First-principles data

When Ni₂CuIn in P4/mmm is calculated with SevenNet-l3i5 (machine-learned potential) (remark: without LO-TO splitting), the highest zone-center phonon frequency is 250 cm⁻¹.

We ran PBEsol on Al₃GaP₂N₂ in I4/mmm and found that its volume is 12.7 Å³ per atom.

When ScTaN₂O in Ima2 is calculated with SevenNet-0 (machine-learned potential) (remark: doubtful), the formation energy is -1.88 eV per atom.

We ran r2SCAN on In₂Ga₃P₄As in R3m and found that its volume is 22.9 Å³ per atom.

In the lab, Sb2SeTe2 (R-3m) shows a band gap of 0.34 eV (296 K, optical transmission). We ran LDA (VWN) on tetradymite-type Sb₂SeTe₂ and found that its theoretical band gap is 0.00 eV.

Experiment gives YPtSb (F-43m) a band gap of 0.16 eV (high-temperature resistivity). We ran HSE06 on half-Heusler yttrium platinum antimonide and found that its theoretical smallest direct gap is 1.041 eV.

We ran r2SCAN on Ba2CaF6 in Immm and found that its formation energy is -4.16 eV per atom.

We ran rVV10 on AuGaTe₂ in P3m1 (remark: without LO-TO splitting) and found that its highest zone-center phonon frequency is 229 cm⁻¹.

When TaNbMo6 in P4/mmm is calculated with r2SCAN+SOC, the density of states within about 0.2 eV of the Fermi level is 0.463 states/eV per atom.

When RuAl₅ in P6̄2m is calculated with MACE-MPA-0 (machine-learned potential), the elastic constant C44 is 43.03 GPa, the Poisson's ratio (Hill average) is 0.309, the longitudinal speed of sound in a polycrystal is 6.822 km/s, the transverse speed of sound in a polycrystal is 3.588 km/s and the elastic Debye temperature is 488.3 K.

When SrTiIrGa in F4̄3m is calculated with SCAN, the formation energy is -0.21 eV per atom.

When Hf2S in P63/mmc (+0.75% biaxial strain in the (0001) plane) is calculated with PBEsol, the density of states within about 0.2 eV of the Fermi level is 0.419 states/eV per atom, the energy relative to the unstrained cell is 1.342 meV/atom and the mean in-plane stress, positive in tension is 1.693 GPa.

When marcasite iron ditelluride in Pnnm (at 3 GPa) is calculated with r2SCAN, the longest distance from Te to its first shell of neighbours is 2.541 Å and the change in volume is -2.831 %.

We ran PBEsol on Cs₂RbKCl₃F in Pm (remark: doubtful) and found that its hole mass (harmonic mean over directions) is 2.598 m_e.

We ran HSE06 on MgLa₂SiO₆ in I4/m (remark: without LO-TO splitting) and found that its highest zone-center phonon frequency is 786 cm⁻¹.

When Ta₂V₃W in R3̄m is calculated with revTPSS, the density of states within about 0.2 eV of the Fermi level is 0.538 states/eV per atom.

We ran v2-sregTM on TaV₂S₆ in R3̄ and found that its density of states within about 0.2 eV of the Fermi level is 0.553 states/eV per atom, its spin polarisation near the Fermi level is 72.42 % and its largest spin moment on one atom is 1.317 μB.

When AuIn₂Pd₂Sb in R3̄m is calculated with optB88-vdW, the density of states within about 0.2 eV of the Fermi level is 0.493 states/eV per atom.

We ran PBEsol on AgLuZn in P6̄2m and found that its volume is 19.0 Å³ per atom.

We ran r2SCAN on ScPdF₆ in P1̄ and found that its theoretical band gap is 0.00 eV.

When Rb₂H₂S in I4/mmm is calculated with DSH, the theoretical smallest direct gap is 5.619 eV.

When Mg₄ZnCdSe₆ in C2/m is calculated with Hartree-Fock, the lowest optical phonon at the zone centre (negative if imaginary) is -65.01 cm⁻¹.

When Zr₂SnN in R3̄m is calculated with HSE06, the elastic constant C13 is 94.70 GPa, the elastic constant C33 is 258.4 GPa, the elastic constant C44 is 38.37 GPa, the Poisson's ratio (Hill average) is 0.329, the longitudinal speed of sound in a polycrystal is 5.452 km/s and the transverse speed of sound in a polycrystal is 2.755 km/s.

When Y₂AlInO₆ in Cm (-3% biaxial strain in the (100) plane, other dimensions held) is calculated with HSE06, the mean distance to the nearest neighbour is 1.957 Å, the shortest distance from O to its first shell of neighbours is 1.803 Å and the longest distance from O to its first shell of neighbours is 2.294 Å.